DFT results

r2SCAN gives Ca2MnB2O6 (space group P21/c) a magnetization M of 0.00 Bohr magnetons per atom.

PBE gives Re2Co3B3C2 (space group Imm2) a magnetization M of 0.00 Bohr magnetons per atom.

LDA gives NiZn5O6 (space group P3m1) (+2% biaxial strain in the (0001) plane) a magnetization M of 0.17 Bohr magnetons per atom.

LDA predicts that MgCr4S8 (space group R3m) (+4.5% uniaxial strain along [11-20], other dimensions held) has a magnetization M of 0.77 Bohr magnetons per atom.

LDA+U predicts that vanadium(IV) oxide (space group Fm-3m) has a magnetization M of 0.33 Bohr magnetons per atom.

AM05 predicts that Mn3Co2Ni7 (space group P2/m) (+1.6% biaxial strain in the (001) plane) has a magnetization M of 1.21 Bohr magnetons per atom.

rSCAN gives Mn3PtN (space group P-4m2) a magnetization M of 0.00 Bohr magnetons per atom.

r2SCAN predicts that vanadyl molybdate (space group P4/n) has a magnetization M of 0.14 Bohr magnetons per atom.

LDA predicts that Ba2TiVS6 (space group P-3m1) has a magnetization M of 0.01 Bohr magnetons per atom.

PBE+U gives Mn3AsF12 (space group Im-3m) a magnetization M of 0.88 Bohr magnetons per atom.

PBE+U predicts that Eu3AsBr3 (space group I4132) has a magnetization M of 3.00 Bohr magnetons per atom.

r2SCAN gives Li2Cu3MnF8 (space group R-3m) a magnetization M of 0.43 Bohr magnetons per atom.

PBEsol predicts that L10 NiFe (+3% biaxial strain in the (100) plane, other dimensions held) has a magnetization M of 1.61 Bohr magnetons per atom. When unstrained NiFe (alloy, Fm-3m) is measured, the saturation moment per atom is 1.64 μB (magnetic induction).

PBEsol gives Co5Pd2 (space group C2/m) (-1.5% biaxial strain in the (100) plane) a magnetization M of 1.29 Bohr magnetons per atom.

PBEsol predicts that MnPtNi2 (space group Pmm2) has a magnetization M of 1.25 Bohr magnetons per atom.

PBE+U gives Li2NiF5 (space group C2/c) a magnetization M of 0.00 Bohr magnetons per atom.